Task: estimate the r²SCAN+SOC result for the (100) surface of CaGa3Al (I4mm) (8.6 Å film).
Answer: workfunction 4.03 eV

Q: What does PET-MAD-S 1.6 (machine-learned potential) give for Ra2 Sn1 (Fm$\bar{3}$m, cubic)?
A: The formation energy is -0.57 eV/atom.

Task: estimate the PBEsol result for Ge5 Pb2 Si3 (Imm2, orthorhombic).
Answer: V/N 24.8 Å³/atom

Task: estimate the PBEsol result for Cu2 Pt3 (R$\bar{3}$m, rhombohedral).
Answer: formation energy -0.12 eV/atom

Q: What does HSE06 give for a neutral Hf monovacancy ($\mathrm{V_{Hf}}$) in As1 Hf1 Os1 (P31m, trigonal) (27-atom cell, from the pure elements) (remark: doubtful: it includes the strain energy of another functional's geometry)?
A: The E$_{form}$ is 1.52 eV.

Q: What does PBEsol+D3 give for a neutral Zn monovacancy ($\mathrm{V_{Zn}}$) in a sheet of Pb1 Te2 Zn1 (36-atom cell) (remark: doubtful)?
A: The net spin magnetization integrated over the cell is 0.001 Bohr magnetons.

Task: estimate the r2SCAN result for the (101) face of Al1 Pb2 Ti5 (I4/mcm, tetragonal) (11.6 Å film).
Answer: average nearest-neighbor distance ⟨d$_{NN}$⟩ 2.728 angstrom, slab thickness between the outermost nuclei 10.37 angstrom and shortest nearest-neighbor distance 2.598 angstrom

Q: What does r²SCAN+D3(BJ)-ATM give for a Cl substitutional on S ($\mathrm{Cl_{S}}$) (next to 1 Hg and 3 Zn) in Cd2 Hg1 S6 Zn3 (P3m1, trigonal) (1 in 18) (remark: doubtful: the moment doesn't fit the electron count, so bands are partly filled on this k-mesh)?
A: The calculated maximum bandgap in the neighbourhood of the Fermi energy is 0.925 eV and the calculated HOMO-LUMO energy gap ΔE$_{HL}$ is 0.000 eV.

Task: estimate the r2SCAN result for Hf4Ti3C2N5 (R3m).
Answer: formation energy -1.68 eV/atom

Q: What does HSE06+D3 give for a nanosheet of F2 O6 P2 Sn1 (P$\bar{3}$, trigonal) (2 layers)?
A: The calculated electronic band gap is 6.74 eV.

Q: What does HSE06 give for a (10$\bar{1}$1)-cut slab of Al7 Ta6 (about 13 Å thick)?
A: The DOS near E$_F$ (about ±0.2 eV) is 0.471 states/eV per atom.

In the lab, Li1 Mn1 O2 (Pmmn) shows an ordered moment of 3.69 μB (for Mn, at 11 K, by neutron diffraction, on a powder).
Q: What does HSE06 give for Li1 Mn1 O2 (Fddd, orthorhombic)?
A: The calculated maximum bandgap in the neighbourhood of the Fermi energy is 3.581 eV, the calculated HOMO-LUMO energy gap ΔE$_{HL}$ is 3.581 eV and the maximum atom-resolved spin moment is 3.446 Bohr magnetons.

In experiments on La1 Pt1 (Cmcm), the band gap is 0 eV (a metal, no gap).
Task: estimate the PBEsol result for La1 Pt1 (Cmcm, orthorhombic).
Answer: calculated electronic band gap 0.00 eV

Q: What does LDA give for the (111) face of Mg6 N1 Si2 (Fm$\bar{3}$m, cubic) (4.9 Å film)?
A: The workfunction is 3.70 eV.

Q: What does r2SCAN give for the (11$\bar{2}$0) face of Co2 Fe3 Ni1 (P3m1, trigonal) (7.3 Å film) (remark: not the ground state)?
A: The net magnetic moment μ is 2.22 μB per atom.

Q: What does PBEsol give for Hf1 Pt8 (I4/mmm, tetragonal) (remark: without LO-TO splitting)?
A: The highest-frequency Γ mode without LO–TO splitting is 173 cm-1.

Q: What does r2SCAN give for CdZn4Se4Te (I-4m2)?
A: The directionally averaged hole effective mass (harmonic mean) is 0.272 m_0.

Q: What does HSE06 give for neutral interstitial H ($\mathrm{H_{i}}$) in F7 Fr1 Tl2 (Cmmm, orthorhombic) (30-atom cell)?
A: The calculated maximum bandgap in the neighbourhood of the Fermi energy is 2.417 eV, the calculated HOMO-LUMO energy gap ΔE$_{HL}$ is 2.417 eV, the net spin magnetization integrated over the cell is 1 Bohr magnetons and the maximum atom-resolved spin moment is 0.813 Bohr magnetons.

Q: What does PBEsol give for the (11-20) surface of HfN (P63/mmc) (7.9 Å film)?
A: The specific surface energy is 2.82 J m-2.

Q: What does r2SCAN give for Ca2 Mo1 N3 (P$\bar{1}$, triclinic)?
A: The electron effective mass m* is 0.94 m_0.

Task: estimate the PET-OMat-S (machine-learned potential) result for a Ti substitutional on Hf ($\mathrm{Ti_{Hf}}$) in a sheet of Hf1 S2 Te2 Zr1 (1 in 6).
Answer: ΔE$_{sub}$ 0.61 eV

Q: What does r2SCAN give for Rh1 Ta2 Zr2 (I4/mmm, tetragonal)?
A: The DOS near E$_F$ (about ±0.2 eV) is 0.952 states/eV per atom.

Task: estimate the HSE06 result for a (001)-cut slab of Ge1 Hf1 Nb2 (about 8 Å thick (on the ordered crystal's own axes)).
Answer: calculated electronic band gap 0.00 eV

Q: What does HISS give for the (10$\bar{1}$0) face of Ba1 Ir1 O3 (P6$_3$mc, hexagonal) (9.9 Å film)?
A: The valence band maximum below the vacuum level is 4.25 eV.